Simulation summary

| Compound | Symmetry | System | Theory | Result | measured |
|---|---|---|---|---|---|
| Au2ZrAl | Pmmn | - | DFT (r2SCAN) | shear modulus 20 GPa; Young's modulus 57 GPa | - |
| tetragonal MgHgTe2 | I-42d, No. 122 | - | r²SCAN+rVV10 | shear modulus 13 GPa; Young's modulus 35 GPa | - |
| Hg3In2S6 | R3 | - | hybrid DFT (HSE06) | theoretical least direct gap 1.51 eV | - |
| Y4Al2O9 | P21/c | - | DFT (r2SCAN) | density 4.51 g/cm³; energy above competing phases 20 meV/atom; cohesive energy 6.98 eV/atom | density = 4.497 g/cm³ (ceramic, 99.5% dense, spark plasma sintered at 1800 C, Archimedes) |
| CsCl-type ScCd | - | - | the RPA on the volume (on r²SCAN's orbitals) | volume by the RPA 21.47 Å³ per atom | - |
| monoclinic V8MoTc2 | C2/m, No. 12 | (102)-oriented surface | DFT (r2SCAN) | work function 4.00 eV | - |
| Fe2Cd | Fd-3m | (311) surface | DFT (r2SCAN) | surface energy 1.46 J/m2 | - |
| 413 MAX phase AlTi4N3 | - | (10-10)-oriented surface | DFT (r2SCAN) | work function 3.48 eV | - |
| orthorhombic YMnAl | Imma, No. 74 | - | DFT (r2SCAN) | bulk modulus 70 GPa | - |
| tetragonal KCaP | P4/nmm, No. 129 | - | DFT (r2SCAN) | density 1.95 g/cm³; energy above competing phases -71 meV/atom; cohesive energy 3.08 eV/atom | - |
| La3Ta2N6 | I4/mmm | - | DFT (r2SCAN) | volume 15.2 Å³/atom | volume = 15.38 Å³/atom (293 K, diffraction) |
| monoclinic Al2Se2S | Cc, No. 9 | - | DFT (r2SCAN) | density 3.32 g/cm³; energy above competing phases 5 meV/atom; cohesive energy 4.12 eV/atom | - |
| monoclinic CuV5O12 | C2, No. 5 | - | r²SCANh | band gap by r2SCANh 0.74 eV; excess of the least direct gap over the band gap by r2SCANh 0.03 eV | - |
| orthorhombic Ga2Al4O8(O2) | Pnnm, No. 58 | - | DFT (r2SCAN) | net moment 0.00 μB/atom | - |
| tetragonal Cu3Ga3SiSe8 | P-4, No. 81 | - | DFT (r2SCAN) | density 5.23 g/cm³; energy above competing phases 6 meV/atom; cohesive energy 3.57 eV/atom | - |
| orthorhombic BiSc6Se4 | Cmcm, No. 63 | (130)-oriented surface | DFT (r2SCAN) | work function 3.18 eV | - |
| AcSb | Fm-3m | - | r²SCAN+rVV10 | energy of formation -1.50 eV/atom | - |
| tetragonal Al2BiSb | I-42d, No. 122 | - | optB86b-vdW | net moment 0.00 μB/atom | - |
| triclinic C12H7O3F | P-1, No. 2 | (011)-oriented surface | r²SCAN+rVV10 | surface energy 0.12 J/m2 | - |
| trigonal LiMn3S6 | P-3m1, No. 164 | - | r²SCAN+rVV10 | largest atomic moment 3.39 μB; magnetisation 0.68 T; size of the spin polarisation at Fermi level 100 %; lead of parallel spins over the best other order 12 meV per magnetic atom | - |
| tetragonal CdZn4Se5 | I-4m2, No. 119 | - | r²SCAN+rVV10 | net moment 0.00 μB/atom | - |
| ilmenite-type nickel titanium trioxide | - | (10-14)-oriented surface | DFT (r2SCAN) | ionization energy 6.56 eV | - |
| C9H11O2N3S | Cc | - | r²SCAN+D4 | bulk modulus 12 GPa | - |
| rock-salt SrO | Fm-3m | - | DFT (r2SCAN) | bulk modulus 94 GPa | bulk modulus = 88 GPa (rocksalt, adiabatic) |